{"compound": "PtSTe", "space_group": "R3m", "method": "r²SCAN+rVV10", "volume [Å3/atom]": 22}
{"compound": "trigonal Se", "space_group": "P3221", "system": "+1% biaxial strain in the (0001) plane", "method": "HSE06@PBE", "computed minimum direct band gap [eV]": 1.208, "observed": "unstrained Se (P3221): smallest direct gap = 1.95 eV (at an unstated temperature)"}
{"compound": "delafossite LaCuO2", "space_group": "R-3m", "system": "+1.5% biaxial strain in the (0001) plane", "method": "MACE-MPA-0 (machine-learned potential)", "total energy per atom referenced to zero strain [meV/atom]": 4.211, "avg. in-plane stress (+ = tension) [GPa]": 2.428}
{"compound": "Cu6Au", "space_group": "R-3m, no. 166", "system": "-1.5% strain along [0001], no Poisson relaxation", "method": "RPBE", "DOS within ~0.2 eV of EF [states/eV per atom]": 0.300}